Simulation summary

formula	space group	system	method	remark	result	experiment
ScIrGa2	Cmcm	(110) surface, 7.7 Å film	rMS-RPBEl	doubtful: it includes the strain energy of another functional's geometry	E$_{surf}$ 1.84 J/m^2	-
Y$_2$Sc$_2$Ge$_2$N	I4/mmm	neutral C in an interstitial position (C$_{\mathrm{i}}$), 35-atom cell, from the pure elements	vdW-DF-cx	doubtful: it includes the strain energy of another functional's geometry	defect formation enthalpy ΔH$_f$ 0.97 eV	-
SrAg$_2$SeTe	P3m1	neutral Sr monovacancy (V$_{\mathrm{Sr}}$), 30-atom cell	DFT (LDA)	-	maximum site-projected spin moment 0.000 Bohr magnetons	-
Ga$_2$AlNAs$_2$(0 1 0) slab	Cm	7.5 Å film	vdW-DF	-	theoretical minimum direct energy gap 1.432 eV	-
BiAs$_3$Se$_6$	P2$_1$/m	-	DFT (LDA)	doubtful: it includes the strain energy of another functional's geometry	ΔE$_f$ -0.16 eV per atom	-
SrCaSi	P4/nmm	-	DFT-r2SCAN	-	volume per atom 31.4 Å^3/atom	SrCaSi (Pnma): volume = 30.63 Å³/atom (diffraction)
Pd$_{20}$Te$_7$	R$\bar{3}$	Cl incorporated on the Te sublattice (Cl$_{\mathrm{Te}}$) (12-fold site), 1 in 14	DFT-PBEsol	-	mean density of states in a window of roughly ±0.4 eV centred on E$_F$ 0.467 states/eV per atom	-
HgTeSe$_2$	C2/m	-	HSEsol	-	theoretical energy gap 0.95 eV	-
Zr$_4$AlN$_3$	P6$_3$/mmc	S incorporated on the N sublattice (S$_{\mathrm{N}}$) (site 1 of 2), 1 in 18	DFT-PBEsol	-	mean density of states in a window of roughly ±0.4 eV centred on E$_F$ 0.291 states/eV per atom	-
Hg2Zn2S3Se	Cm	-	DFT-HSE06	-	length of lattice vector a 15.02 Å; lattice parameter b 4.044 Å; c-axis length 7.037 Å; theoretical density 6.210 g/cm3; average nearest-neighbour interatomic distance 2.420 Å; β (conventional cell) 117.8 °	-
Mg4NbSbAs6	Cm	-	sX-LDA	-	strong-absorption onset (α = 10 μm⁻¹) 1.660 eV; 589 nm reflectivity 37.10 %; n at 589 nm 3.580; imaginary refractive index (589 nm) 1.338; n at 193 nm 1.623; imaginary refractive index (193 nm) 2.014	-
HfZr$_5$AlAs$_2$	Amm2	-	LAK	doubtful: it includes the strain energy of another functional's geometry	ΔE$_{mix}$ vs. P$\bar{6}$2m Zr$_6$AlAs$_2$ and P$\bar{6}$2m Hf$_6$AlAs$_2$ 19.45 meV per atom	-